DFT results

Calculations on titanium orthosilicate (TiSiO4) (No. 65) (under biaxial strain of +2% in the (001) plane) with rigid-ion Morse (force field) yield a volume per atom of 10 A^3/atom.

Calculations on Hf2ZrSe6 (No. 164) with rev-vdW-DF2 yield a volume per atom of 25 A^3/atom.

Calculations on GaB2Al3As6 (No. 157) with PBEsol yield a volume per atom of 19 A^3/atom.

Calculations on titanium monoaluminide (TiAl) (No. 187) with EAM (force field) yield a volume per atom of 18 A^3/atom.

With MACE-MPA-0 (machine-learned potential), we obtain for Ni3GeSi2 (No. 25) a volume per atom of 12 A^3/atom.

In experiments on unstrained Sr2FeO3F (P4/nmm), the volume is 14.05 Å³/atom (293 K, diffraction). With MACE-MPA-0 (machine-learned potential), we obtain for Sr2FeO3F (No. 129) (under biaxial strain of -0.5% in the (001) plane) a volume per atom of 15 A^3/atom.

With revPBE, we obtain for zirconium nitride fluoride (ZrNF) (No. 215) a volume per atom of 12 A^3/atom.

With MACE-MPA-0 (machine-learned potential), we obtain for ordered PtSi0.25Ge0.75 (No. 107) a volume per atom of 16 A^3/atom.

Calculations on PdAu3 (No. 187) with CHGNet 0.3.0 (machine-learned potential) yield a volume per atom of 17 A^3/atom.

In experiments on unstrained AgBiO3 (R-3), the volume is 14.81 Å³/atom (diffraction). With PET-OMat-S (machine-learned potential), we obtain for ilmenite-type silver bismuthate (uniaxial strain ∥ [0001]: +1.2%) a volume per atom of 16 A^3/atom.

With PBE, we obtain for In2AlP2As (No. 156) (under biaxial strain of -1.5% in the (0001) plane) a volume per atom of 25 A^3/atom.

Calculations on Sc3LaN (No. 221) with PET-OMat-S (machine-learned potential) yield a volume per atom of 20 A^3/atom.

Measurements on CoGa (Pm-3m) find a volume of 11.98 Å³/atom (diffraction). Calculations on B2 CoGa (No. 221) with PBE yield a volume per atom of 12 A^3/atom.

Experimentally, Cd2Ta2O7 (Fd-3m) has a volume of 12.71 Å³/atom (diffraction). With MACE-MPA-0 (machine-learned potential), we obtain for pyrochlore cadmium pyrotantalate a volume per atom of 13 A^3/atom.

Calculations on ZrWSi2 (No. 47) with PBE yield a volume per atom of 16 A^3/atom.

Calculations on YLuSi2O7 (No. 5) (under biaxial strain of -1.6% in the (001) plane) with PBE yield a volume per atom of 13 A^3/atom.

Calculations on indium orthoarsenate (InAsO4) (No. 152) with PBEsol yield a volume per atom of 15 A^3/atom.

Experiment gives unstrained NiZn (Pm-3m) a volume of 12.30 Å³/atom (diffraction). Calculations on β-NiZn (No. 221) (uniaxial strain ∥ [001]: -3.6%) with PBE yield a volume per atom of 12 A^3/atom.

Calculations on CsSnBr2I (No. 38) with PET-MAD-S 1.6 (machine-learned potential) yield a volume per atom of 42 A^3/atom.

In experiments on Ca3RhFeO6 (R-3c), the volume is 11.94 Å³/atom (diffraction). Calculations on Ca3RhFeO6 (No. 167) with PBE+U yield a volume per atom of 12 A^3/atom.

With PBEsol, we obtain for ZrGeN2 (No. 166) a volume per atom of 13 A^3/atom.

Calculations on Au2Ag2SnSb (Pmm2) with PBEsol yield a volume per atom of 22 A^3/atom.

With r²SCAN, we obtain for Y2Fe2AlSb (No. 38) (remark: doubtful) a volume per atom of 21 A^3/atom.

With r²SCAN, we obtain for HfNbRu2Mo4 (P4/mmm) a volume per atom of 16 A^3/atom.